When unstrained NbS2Cl2 (C2/m) is measured, the volume is 21.75 Å³/atom (diffraction). MACE-MPA-0+D3(BJ) (machine-learned potential) gives NbS2Cl2 (C2/m) (-2.4% uniaxial strain along [001]) a cell volume per atom of 21.4 Å³/atom. TPSS predicts that HfTiN2 (No. 187) (at the lattice parameters of HfZrN2) (remark: doubtful) has a mean Fermi speed of 3.593 10⁵ m/s. When WS2 (P63/mmc) is measured, the highest zone-centre phonon is 438 cm⁻¹ (at 300 K, by infrared reflectance, on a pressed pellet). SevenNet-l3i5+D3(BJ) (machine-learned potential) gives 2H-WS2 (P63/mmc) (remark: without LO-TO splitting) a highest-frequency Γ mode without LO–TO splitting of 439 cm^-1. EAM (force field) predicts that NiAl5 (No. 12) ((001) in-plane biaxial strain of +1.5%) has a cell volume per atom of 14.9 Å³/atom.